First-principles data

1. HfTiO4 (Cmmm): r2SCAN heat of formation -3.50 eV per atom; vs lab value: HfTiO4 (orthorhombic alpha-PbO2 type, disordered, Pbcn): formation enthalpy -2034 kJ/mol (powder, 298 K, oxide-melt solution calorimetry with tabulated oxide enthalpies)
2. Rb2TeS4 (C2, #5): HSE06 calculated VBM–CBM gap 2.30 eV
3. Ti2CrRh (P4/mmm, #123), (201)-oriented surface: r2SCAN γ_surf 2.45 J m⁻²
4. struvite-type TlMgPO4·6H2O: r2SCAN+rVV10 average volume per atom 9.2 Å^3/atom
5. ScFe3B2 (P6/mmm): r2SCAN heat of formation -0.29 eV per atom
6. Ti6CN2 (C2/m, #12): derived from r2SCAN and from the RPA on formation and cohesion (on r2SCAN's orbitals) absolute deviation of the functional's formation energy E_f from the RPA value 0.123 eV per atom
7. ScFeGe (P-62m): PBEsol+DMFT at 600 K with a fixed double counting magnetic-ion character at the poorer band edge in DMFT, set to 0 if gapless or if a wide band determines the gap 0.00 %
8. Cd4MnS5 (R3m, #160): r2SCAN heat of formation -0.86 eV per atom